We ran PBE on As<sub>Si</sub> (next to 5 Si and 5 W) in orthorhombic W<sub>3</sub>GeSi<sub>5</sub> (space group No. 44) (1 out of 15) and found that its lattice constant a is 3.258 Å, its length of lattice vector b is 9.775 Å, its lattice constant c is 7.973 Å, its average bond length at the dopant site (10 nearest neighbors) is 2.679 Å and its per-atom volume change ΔV/V<sub>0</sub> is 0.993 %.
We ran LDA on a sheet of H2CdO2 (space group P-3m1) (3 layers) and found that its valence band maximum below the vacuum level is 4.3 eV.
When the (10-10) surface of delafossite PdCoO<sub>2</sub> (space group No. 166) (slab thickness = 6.6 Å) is calculated with r²SCAN, the workfunction is 5.0 eV. Experimentally, PdCoO2 (R-3m) has a work function of 7.8 eV (single crystal, (0001) face, scanning tunnelling microscopy).
When the (110) surface of tetragonal hafnium titanate (HfTiO<sub>4</sub>) (space group No. 141) (slab thickness = 9.5 Å) is calculated with PBEsol, the ⟨d<sub>NN</sub>⟩ is 1.857 Å, the height difference between the highest and lowest nuclei in the film is 9.109 Å and the minimum atomic pair distance r<sub>min</sub> is 1.783 Å.
When NiAl (space group R-3m) is calculated with WC, the electronic DOS in a window of about ±0.4 eV centered on the Fermi energy is 0.425 states/eV per atom.
We ran r²SCAN on the (11-20) surface of hexagonal TiNb<sub>2</sub>MoN<sub>4</sub> (space group No. 187) (slab thickness = 4.4 Å) and found that its workfunction is 3.5 eV.
We ran PBE on the (110) surface of tetragonal Zr<sub>2</sub>OsCu (space group No. 123) (slab thickness = 9.2 Å) and found that its calculated bandgap is 0.0 eV.
When Al substituting for Cd in ZnCdGeSiO6 (space group R3) (1 in 4) is calculated with r²SCAN, the lattice constant a is 4.946 Å, the lattice constant c is 14.28 Å, the average bond length at the dopant site (6 nearest neighbors) is 2.051 Å and the per-atom volume change ΔV/V<sub>0</sub> is -1.304 %.
When Ga substituting for Si in willemite-II Si3N4 (space group I-43d) (1 in 12) is calculated with HSE03, the calculated largest E<sub>g</sub> near the Fermi energy is 4.846 eV, the calculated E<sub>LUMO</sub> − E<sub>HOMO</sub> is 0.000 eV, the total spin magnetic moment of the cell is 1 Bohr magnetons and the highest spin moment of any atom is 0.083 Bohr magnetons. Measurements on undoped Si3N4 (amorphous) find a band gap of 5.0 eV (298 K).
When the (110) surface of tetragonal RhAl<sub>3</sub> (space group No. 123) (slab thickness = 6.1 Å) is calculated with LDA, the electronic DOS in a window of about ±0.2 eV centered on the Fermi energy is 0.650 states/eV per atom.
When a sheet of 2H-WSSe (space group P63mc) (3 layers) is calculated with r2SCAN+rVV10, the calculated bandgap is 0.5 eV. Experimentally, WSSe (P3m1) has an optical gap of 1.9 eV (film, 1 layer, 0 K, photoluminescence).
We ran LAK on Va<sub>Cd</sub><sup>0</sup> (4-fold site) in rhombohedral Cd<sub>2</sub>AsI (space group No. 160) (28-atom supercell, elemental reference states) (remark: doubtful: it includes the strain energy of another functional's geometry) and found that its formation energy E<sub>f</sub> is 0.7 eV.
We ran TPSS on the (111) surface of antifluorite lithium sulfide (space group No. 225) (slab thickness = 13.2 Å) and found that its electron affinity χ is 1.0 eV.
We ran vdW-DF-cx on a sheet of W2MoS6 (space group Cm) (3 layers) (remark: doubtful) and found that its valence band maximum below the vacuum level is 5.4 eV.
When the (10-10) surface of hafnium indium carbide MAX phase (space group No. 194) (slab thickness = 11.5 Å) is calculated with PBE, the calculated bandgap is 0.0 eV. As measured, bulk Hf2InC (211 MAX phase, P63/mmc) has a band gap of 0 eV (a metal, no gap).
We ran optB88-vdW on the (110) surface of CsCl-type iron rhodium (slab thickness = 12.8 Å) and found that its workfunction is 4.8 eV.